Simulation summary

- tetragonal NaBiTi2O6 (BNT) in P4mm, +1.5% equibiaxial strain in (001): DFT (LDA) minimum optical phonon frequency ω_min at the Γ point (imaginary modes negative) 22.21 cm^-1, orientationally averaged electronic relative permittivity ε_r,∞ 6.239, direction-averaged n(0) 2.498, double refraction (n_e − n_o) -0.058; vs observed: NaBiTi2O6 (alloy, R3c): refractive index = 2.321 (film, transmission fringes)
- trigonal Ga2TeSe in P-3m1, uniaxial [0001] strain of -3.6%, laterally clamped: MACE-MPA-0+D3(BJ) (machine-learned potential) minimum optical phonon frequency ω_min at the Γ point (imaginary modes negative) 22.89 cm^-1
- rhombohedral CdCl2 (cadmium dichloride) in R-3m: DFT (LDA) minimum optical phonon frequency ω_min at the Γ point (imaginary modes negative) 136.7 cm^-1
- rhombohedral Sn2Si3C5 in R3m: MACE-MPA-0 (machine-learned potential) minimum optical phonon frequency ω_min at the Γ point (imaginary modes negative) 47.50 cm^-1
- In2GaN3 in Imm2: PET-MAD-S 1.6 (machine-learned potential) minimum optical phonon frequency ω_min at the Γ point (imaginary modes negative) 107.1 cm^-1
- HfO2 in P42/nmc, -1% uniaxial strain along [001]: DFT-PBEsol minimum optical phonon frequency ω_min at the Γ point (imaginary modes negative) 105.7 cm^-1
- trigonal YbMg2SbBi in P3m1, uniaxial strain ε = -0.75% along [0001]: DFT-PBE minimum optical phonon frequency ω_min at the Γ point (imaginary modes negative) 64.84 cm^-1
- K5RbS6 in Amm2, -3% biaxial strain in the (100) plane: DFT-PBE minimum optical phonon frequency ω_min at the Γ point (imaginary modes negative) 71.06 cm^-1, orientationally averaged electronic relative permittivity ε_r,∞ 3.091